First-principles data

formula, symmetry, case, experiment, functional, remark, V/N [Å3/atom]
vacancy-ordered double perovskite cesium tellurium bromide, -, "ε_[001] = +1.5%, uniaxial", unstrained Cs2TeBr6 (Fm-3m): volume 35.71 Å³/atom (diffraction), DFT-HSE06, -, 39.4
spinel zinc gallate, "Fd-3m, no. 227", (001) in-plane biaxial strain of +0.5%, -, GFN1-xTB (tight binding), -, 11.7
TiSOCl6, "P-1, no. 2", (001) in-plane biaxial strain of -2%, -, rev-vdW-DF2, -, 23.7
Tl2CuCl2Br2, I4/mmm, +1% biaxial strain in the (110) plane, -, MACE-MPA-0 (machine-learned potential), -, 29.8
PAs3Te6, "P21/m, no. 11", -, -, PET-MAD-S 1.6 (machine-learned potential), -, 31.9
Fe5GaIn2, P4/mmm, at 5 GPa, -, DFT-r2SCAN, -, 13.9
BiSc8SbTe6, "Fmm2, no. 42", "ε_[010] = -1%, uniaxial", -, SevenNet-0 (machine-learned potential), -, 25.9
CV2, "P-3m1, no. 164", (11-20) in-plane biaxial strain of -2%, unstrained CV2 (Pbcn): volume 10.99 Å³/atom (diffraction), DFT-HSE06, -, 10.2
RhVTi, "P2/c, no. 13", (001) in-plane biaxial strain of -1.5%, -, DFT-HSE06, -, 14.1
B2 RuV, -, -, volume 13.50 Å³/atom (diffraction), vdW-DF-cx, -, 13.3
GaIn4As4Sb, "R3m, no. 160", -, -, mBEEF, -, 28.7
Pt2Si, I4/mmm, +2.4% biaxial strain in the (100) plane, unstrained Pt2Si (I4/mmm): volume 15.49 Å³/atom (diffraction), DFT-HSE06, -, 15.6
Fe6TlGe, P4/mmm, -, -, DFT-PBEsol, -, 12.6
CrMo4Si3, "I4/mcm, no. 140", -, -, SevenNet-0 (machine-learned potential), -, 14.0
In3Ga4P6As, R3m, +3% biaxial strain in the (0001) plane, -, GFN1-xTB (tight binding), -, 24.9
BaMgS2, Pmmn, -, -, MACE-MPA-0 (machine-learned potential), -, 26.0
CaPtP, Pmc21, -, -, PET-OMat-S (machine-learned potential), -, 20.1
ZrCo2Si2, "I4/mmm, no. 139", (100) in-plane biaxial strain of +1.5%, -, DFT-r2SCAN, -, 13.5
SnCoSc2, "P4/mmm, no. 123", -, -, DFT-PBEsol, -, 18.3
AgZn2AlSe4, Pm, -, -, DFT-PBEsol, -, 23.4
C23H25NO4, "P-1, no. 2", pressurized to 2 GPa, "C23H25NO4 (P-1) at ambient pressure: volume 9.66 Å³/atom (173 K, diffraction)", r2SCAN+D3(BJ), -, 8.2
LaGaN2, P3121, -, -, DFT-PBEsol, -, 14.9
SnIr7, "Fm-3m, no. 225", -, -, GFN1-xTB (tight binding), -, 14.9
Ru2CuAl6, C2/c, -1.5% uniaxial strain along [010], -, DFT-HSE06, "doubtful: the cells may differ in a second way, such as a distortion that only some of them made, so their differences needn't come from the stated change", 16.5
cubic rubidium hexabromotellurate, -, -, -, PET-OMAD-S (machine-learned potential), -, 34.3
AlCu3Mn4, "Immm, no. 71", -, -, DFT-PBEsol, -, 11.2
CoCuGe, "P-62m, no. 189", -, -, PET-OMat-S (machine-learned potential), -, 12.8
V5Se2S2, C2/m, -, -, DFT-HSE06, -, 14.4
AuAgRb2Cl5F, "Fmm2, no. 42", -, -, DFT-PBEsol, -, 25.8
CdPb2I6, "P-31m, no. 162", -, -, r2SCAN+rVV10, -, 40.8
Os4Sr2GeP3, "Amm2, no. 38", pressurized to 3 GPa, -, DFT-r2SCAN, -, 17.8
AgLi2AsI6, "R-3, no. 148", pressurized to 4 GPa, -, DFT-PBEsol, -, 26.7